Cu4HfTe4 [R3m] | r2SCAN+rVV10 | bulk modulus 48 GPa
NiAs-type CoSb | r2SCAN+rVV10 | D_calc 9.09 g/cc | energy above the convex hull of competing phases 52 meV/atom | atomisation energy per atom 3.94 eV per atom | D(E_F) 0.49 per eV per atom [experiment: density 8.8 g/cm³]
orthorhombic Hf3NZr [Pmn21] | DFT (r2SCAN) | magnetization M 0.0 μB/atom
monoclinic As2O7Ti [C2/c] | the study of doping limits (r2SCAN, against HSE06's band edges) | n-type pinning energy below the CBM 0.33 eV
hexagonal AsSc2Se [P63/mmc], neutral selenium vacancy defect (VSe) | DFT (r2SCAN) | total magnetic moment difference (cell with one vacancy minus perfect cell) 0.00 μ_B
tetragonal NV8 [P42/mnm] | DFT (r2SCAN) | ΔH_f -0.4 eV per atom
orthorhombic Ca3Ga9Pd2(012) surface [Immm] | r2SCAN+rVV10 | work function 3.7 eV
Cd8Zn23PtTe32 [P-42m] | r2SCAN+rVV10 | D_calc 5.85 g/cc | energy above the convex hull of competing phases 42 meV/atom | atomisation energy per atom 2.60 eV per atom | D(E_F) 0.00 per eV per atom
tetragonal As2CuY [P4/nmm] | DFT (r2SCAN) | elongation of the Wulff shape 1 | equilibrium crystal shape (ECS) flatness 1.03 | area-weighted mean surface energy from the Wulff construction 0.938 J/m^2 | E_form (5 nm NP) -0.791 eV per atom | Wulff crystal sphericity 0.93
cubic MnRu2Sn [Fm-3m] | DFT (r2SCAN) | maximum local magnetic moment 3.63 μ_B | net magnetization 0.00 T | magnitude of the spin polarisation of the Fermi-level density of states 0.00 % | energy of the lowest non-ferromagnetic order relative to the ferromagnetic state -108 meV per magnetic atom [experiment: ordered moment 3.4 μB (for Mn, 15 K, neutron powder diffraction)]
triclinic Ca2Mg(PO4)2·2H2O [P-1] | DFT (r2SCAN) | cell volume per atom 10 A^3/atom [experiment: volume 9.77 Å³/atom (diffraction)]
Ti3VN4 [Pm-3m] | DFT (r2SCAN) | bulk modulus 289 GPa
monoclinic C36NTi30V6 [Cm], treated as non-magnetic | DFT (r2SCAN) | D_calc 5.05 g/cc | atomisation energy per atom 7.01 eV per atom | D(E_F) 0.254 per eV per atom
Ni2GeO4 [Fd-3m] | a learned potential, quasi-harmonic to first order, on a structure that the potential relaxed and DFT didn't | thermal expansion coefficient along the c axis at room temperature from a machine-learned potential 5.6 ppm/°C
alpha-LiFeO2-type InLiO2 | derived from HSE06, and from the study of doping limits (r2SCAN, against HSE06's band edges) | doping-limit window width 2.14 eV
tetragonal CaLaPd4Si4 [P4/mmm] | DFT (r2SCAN) | cell volume per atom 18 A^3/atom
tetragonal Pd4Si2Sr(211) surface [P42/mnm] | DFT (r2SCAN) | surface energy σ 1.1 J/m^2
MgB4 [Pnma], (210) surface | r2SCAN+rVV10 (remark: about 1.6 eV less on a face of like energy) | electron affinity χ from a semilocal functional 3.38 eV | semilocal IP 3.82 eV
tetragonal Ga3Sr2Zn5 [P4mm] | DFT (r2SCAN) | ΔH_f -0.4 eV per atom
monoclinic Al2As4Sr3 [C2/c] | r2SCAN+rVV10 | magnetization M 0.0 μB/atom
orthorhombic Br6CaTh [Pmma] | hybrid DFT (HSE06) | calculated VBM–CBM gap 3.3 eV
Nb5GaSb2 [I4/mcm], (211) surface | DFT (r2SCAN) | surface energy σ 1.8 J/m^2
monoclinic GeS3Sn [P21/c] | r2SCAN+rVV10 | D_calc 3.90 g/cc | energy above the convex hull of competing phases -5 meV/atom | atomisation energy per atom 3.80 eV per atom [experiment: density 3.879 g/cm³ (monoclinic, calculated from X-ray cell)]
monoclinic O7Ti6 [C2/m] | DFT (r2SCAN) | cell volume per atom 11 A^3/atom
monoclinic CoDy3Ge3 [C2/m] | DFT (r2SCAN) | D_calc 8.85 g/cc | energy above the convex hull of competing phases 2 meV/atom
orthorhombic Sc2Te3 [Fddd], scandium vacancy defect (VSc) | the study of a defect in HSE06 (with r2SCAN+rVV10's lattice and size correction) | E_C − E_D (HSE06) 0.57 eV | acceptor transition level of the defect above the valence band maximum (HSE06) 0.03 eV
Na3GdI3Br3 [R3] | hybrid DFT (HSE06) | calculated VBM–CBM gap 4.3 eV
Sr5Al9 [R-3m] | DFT (r2SCAN) | modulus of rigidity 35 GPa | E-modulus 84 GPa
Sc4CN [P2/m] | DFT (r2SCAN) | D_calc 3.36 g/cc | energy above the convex hull of competing phases 31 meV/atom | atomisation energy per atom 5.74 eV per atom | D(E_F) 0.63 per eV per atom
SrCu [Pm-3m] | r2SCAN+rVV10 | modulus of rigidity 18 GPa | E-modulus 46 GPa
Cu7TiV8O32 [P1] | r2SCAN+U+rVV10 | D_calc 4.58 g/cc | energy above the convex hull of competing phases 113 meV/atom
tetragonal BaMn2Nd2O7 [I4/mmm] | DFT (r2SCAN) (remark: 4f moments left out; the magnetic order is undecided) | maximum local magnetic moment 3.37 μ_B | net magnetization 0.60 T | magnitude of the spin polarisation of the Fermi-level density of states 100 % | energy of the lowest non-ferromagnetic order relative to the ferromagnetic state 0.0 meV per magnetic atom